Calculated properties

| Crystal | Space group | Case | Functional | Result | experiment |
|---|---|---|---|---|---|
| MnAs4 | P-1 | - | PBEsol+DMFT | maximum long-time d-shell magnetic moment in the paramagnetic phase 0.382 μ_B; max. instantaneous d moment 1.840 μ_B; quasiparticle mass renormalisation 1.384 | - |
| GaAl2B2N5 | Imm2 | - | PET-OMAD-S (machine-learned potential) | lowest zone-center optical phonon frequency (negative if imaginary) 177.1 cm^-1; direction-averaged lattice contribution to the thermal conductivity at 300 K 49.12 W m-1 K-1; average lattice thermal conductivity of the isotopically pure crystal at 300 K 51.18 W m-1 K-1 | - |
| antiperovskite Ca3SnO | Pm-3m | uniaxially strained by -4.5% along [111] | GAM | cell volume per atom 23 Å³ per atom | unstrained Ca3SnO (Pm-3m): volume = 22.59 Å³/atom (diffraction) |
| AlYZn4 | P6/mmm | - | AM05 | DOS near E_F (about ±0.2 eV) 0.303 states/eV per atom | - |